A neutral In antisite on the Tl site (In(Tl)) in thallium indium antimonide TlInSb4 (P6/mmm) (periodic cell with 36 atoms) was studied in MS2 (remark: doubtful), where its average DOS within approximately ±0.4 eV of the Fermi level equals 0.463 states/eV per atom. The (111) surface plane of hafnium silicide Hf3Si (Pm-3m) (film 7.3 angstroms in thickness) was studied in DFT-HSE06, where its calculated band gap equals 0.00 eV. intermetallic ZrTiSn (P-62m) was studied in r²SCAN+SOC (remark: doubtful: it includes the strain energy of another functional's geometry), where its E_form equals -0.51 eV per atom. Experiment gives W0.5Mo0.5Se2 (monolayer, P63/mmc) an optical gap of 1.63 eV (monolayer, 12 K, photoluminescence). Within DFT-HSE06, a neutral Mo antisite on the Se site (Mo(Se)) (site 4 of 4) in ordered W0.5Mo0.5Se2 (R3m) (periodic cell with 24 atoms) is found to have a calculated largest gap near EF of 0.968 eV, a calculated energy separation between the highest filled and lowest empty states of 0.968 eV, a M_tot per cell of 2 μB and a largest on-site spin moment of 2.175 μB.